First-principles data

At the r²SCAN+U level, Cs₂MnVF₆ in Pmma, No. 51 shows a largest atomic magnetic moment of 4.23 Bohr magnetons, a spontaneous magnetization of 0.00 T and an E(lowest non-FM order) − E(FM) of -68 meV per magnetic atom.
At the r2SCAN level, Sr₂La₂Fe₄O₁₁ in P4/mmm, No. 123 shows a density of 5.92 g/cm³, a decomposition energy ΔE_d (compound minus competing phases) of 34 meV atom⁻¹ and a cohesive energy E_c of 5.79 eV/atom.
At the r2SCAN level, Y₂Tl₃Pb₃ in Pmmm, No. 47 shows a total magnetic moment per atom of 0.0 μB/atom.
Experimentally, Li2WO4 (C2/c) has a volume of 10.36 Å³/atom (diffraction). At the PBE level, dilithium tungstate in I-42d, No. 122 shows an average volume per atom of 13 Å³/atom.
At the PBE level, TlY₂F₇ in C2/m, No. 12 shows a total magnetic moment per atom of 0.0 μB/atom.
At the r²SCAN+rVV10 level, MnIr₂Se₄ in Fd-3m, No. 227 shows a largest atomic magnetic moment of 4.16 Bohr magnetons, a spontaneous magnetization of 0.00 T and an E(lowest non-FM order) − E(FM) of -59 meV per magnetic atom.
According to HSE06, RbTl4Cl5 in R-3m has a calculated minimum direct energy gap of 3.46 eV.
At the r²SCAN+D3 level, elemental bromine in Cmcm, No. 63 shows a total magnetic moment per atom of 0.0 μB/atom.
At the r²SCAN+U level, BeFeF₅ in C2/c, No. 15 shows a density of 3.17 g/cm³ and a decomposition energy ΔE_d (compound minus competing phases) of 18 meV atom⁻¹.
According to r²SCAN+rVV10, NaLiTe in F-43m, No. 216 has a density of 3.16 g/cm³, a decomposition energy ΔE_d (compound minus competing phases) of 70 meV atom⁻¹ and a cohesive energy E_c of 2.85 eV/atom.
At the HSE06 with spin-orbit coupling level, KBa₄Bi₃O in I4/mcm, No. 140 shows an E_g,dir − E_g (HSE06+SOC) of 0.11 eV and a HSE06 band gap reduction due to spin-orbit coupling of 0.24 eV.
Experiment gives CsSnI3 (Pnma) a volume of 43.59 Å³/atom (300 K, diffraction). According to PBE, caesium tin iodide in Pnma, No. 62 has an average volume per atom of 47 Å³/atom.
At the r2SCAN level, Co₂TiSb in Fm-3m, No. 225 shows a calculated E_g of 0.0 eV.
According to r²SCAN+rVV10, NaNiRuF₆ in P312, No. 149 has a largest atomic magnetic moment of 1.70 Bohr magnetons, a spontaneous magnetization of 0.00 T and an E(lowest non-FM order) − E(FM) of -0.4 meV per magnetic atom.
At the r²SCAN+rVV10 level, RbRa₂SbBr₂ in P-3m1, No. 164 shows an average volume per atom of 44 Å³/atom.
According to r²SCAN+D4, Bi₂AlS₂Br₅ in P-1, No. 2 has a calculated E_g of 2.6 eV.
According to r2SCAN, Na₃Zr₂Sn₂N₅ in R3m, No. 160 has an E_f of -0.9 eV/atom.
At the r²SCAN with independent particles and G0W0's gap, at 589 nm level, potassamide in P2₁/m, No. 11 (gap: G0W0, wavelength: 589, thickness: 500) shows a sub-direct-gap refractive index n(589 nm) of 1.54 and an optical birefringence at λ = 589 nm (provided ħω is below the direct bandgap) of 0.069.
When La3GaBr3 (Pm-3m) is measured, the volume is 32.03 Å³/atom (diffraction). According to r²SCAN+rVV10, La₃GaBr₃ in Pm-3m, No. 221 has an average volume per atom of 33 Å³/atom.
According to r²SCANh, caesium tellurite in P31m, No. 157 has an average volume per atom of 25 Å³/atom.
According to r2SCAN, Cr2NbWO8 in C2 has a total magnetic moment per atom of 0.6 μB/atom.
According to r²SCAN+rVV10, Al2SnTe4 in P4/nbm has an average volume per atom of 31 Å³/atom.
In the lab, TaSe2 (2H, P63/mmc) shows a density of 8.669 g/cm³. According to r²SCAN+D4, TaSe2 in P-3m1 has a density of 8.11 g/cm³, a decomposition energy ΔE_d (compound minus competing phases) of 5 meV atom⁻¹ and a total DOS at the Fermi energy of 0.42 per eV per atom.
According to a learned potential, Sr₃CrO₅ in P4/mmm, No. 123 has an energy of the lowest competing structure from a structure search relative to this crystal (both relaxed with an MLIP only) of 31 meV atom⁻¹.